Calculated properties

Crystal; Space group; System; Functional; Result; measured
zincblende zinc selenide; #216; ε_biax = +2.25% in the (001) plane, all other strains zero; PW91; calculated lowest direct bandgap 0.919 eV; unstrained ZnSe (F-43m): band gap = 2.6 eV (0 K)
Hf2CN; #160; -; GGA-PBEsol; volume per atom 15 Å3/atom; -
rock-salt SrTe; Fm-3m; -2% uniaxial strain along [001]; GGA-PBEsol; "lowest optical-branch frequency at the BZ center (negative for an imaginary mode) 115.9 cm-1; isotropic average of the lattice thermal conductivity tensor at 300 K 10.19 W/m·K; lattice thermal conductivity perpendicular to the c axis at 300 K 9.087 W/m·K; lattice contribution to the c-axis thermal conductivity at 300 K 12.39 W/m·K; isotropic average of the lattice thermal conductivity tensor at 300 K in the absence of isotopic disorder 10.51 W/m·K"; -
HfSiC2; #160; -1.2% isotropic strain within the (0001) plane; r²SCAN; strain component in the direction normal to (0001) 0.607 %; -
PtNa2H4; #139; +1% isotropic strain within the (001) plane; r²SCAN; volume per atom 13 Å3/atom; unstrained PtNa2H4 (I4/mmm): volume = 13.49 Å³/atom (diffraction)
HfTiCO; #123; constrained to the TiHfCN lattice; GGA-PBEsol; "average DOS within approximately ±0.2 eV of the Fermi level 0.396 states/eV per atom; mean carrier speed at the Fermi energy 6.228 10⁵ m/s; free-carrier plasma energy averaged over all directions 6.444 eV; bare in-plane plasma frequency ωp,ab 6.821 eV; c-axis unscreened plasma energy 5.613 eV; directionally averaged resistivity–mean free path product 8.103 10⁻¹⁶ Ω m²"; -
cubic antiperovskite MgCNi3; -; P = 3 GPa; GGA-PBEsol; "a 3.753 angstrom; ρ 6.671 g cm⁻³; mean nearest-neighbour distance 2.032 angstrom; minimum first-shell coordination distance d_min of Mg 2.654 angstrom; longest center-to-vertex distance in the Mg coordination polyhedron 2.654 angstrom; relative volume change -1.489 %"; MgCNi3 (cubic antiperovskite, Pm-3m) at ambient pressure: a = 3.806 Å (powder)
cesium peroxide; #71; -1.2% isotropic strain within the (001) plane; GLLB-SC; calculated lowest direct bandgap 4.783 eV; -
α-magnesium antimonide; -; -; GGA-PBEsol; lowest optical-branch frequency at the BZ center (negative for an imaginary mode) 74.66 cm-1; -
fluorite-type lutetium dihydride; #225; +2.25% isotropic strain within the (001) plane; PET-MAD-S 1.6 (machine-learned potential); volume per atom 11 Å3/atom; unstrained LuH2 (Fm-3m): volume = 10.62 Å³/atom (diffraction)
wurtzite aluminum nitride; -; -1.5% axial strain in the [1-100] direction; GGA-PBEsol; volume per atom 10 Å3/atom; unstrained AlN (P63mc): volume = 10.43 Å³/atom (diffraction)
Ag2Y; #139; -; GGA-PBEsol; "ρ 8.236 g cm⁻³; mean nearest-neighbour distance 2.977 angstrom; a 3.672 angstrom; lattice constant c 9.109 angstrom; Y-site bond length averaged over the 10 nearest neighbours 3.022 angstrom"; a = 3.701, c = 9.201 Å (MoSi2 type)